crystal	symmetry	method	remark	ΔEf [eV/atom]	lab value
GaIn3Cu4O8	P2/m, #10	LDA	doubtful: it includes the strain energy of another functional's geometry	-1.37	-
MoWTi2Si4	Pmm2, #25	PBEsol	-	-0.42	-
AlGaTlSb3	Imm2, #44	PBEsol	-	0.00	-
Gd2Be2O5	C2/c, #15	PBE+U	-	-3.46	-
SiIn	P63mc, #186	r2SCAN	doubtful: it includes the strain energy of another functional's geometry	0.45	-
Co5CrMg2B2	P4/mbm, #127	PBE	-	-0.16	-
ilmenite CdTiO3	R-3	r2SCAN	doubtful: it includes the strain energy of another functional's geometry	-2.58	formation enthalpy -1231 kJ/mol (298 K, Barin's thermochemical tables)
Zn6S5Se	P3m1, #156	PBEsol+D3	doubtful: it includes the strain energy of another functional's geometry	-0.74	-
Mo2W2S7Te	P3m1, #156	PBE+D3(BJ)	-	-0.86	-
FeTa2C2	P4/mbm, #127	PBE	-	-0.13	-
ordered Si0.5Ge0.5	Imm2, #44	r2SCAN+rVV10	doubtful: it includes the strain energy of another functional's geometry	0.02	-
Fe2PtNi9	P4/mmm	PBE	-	-0.08	-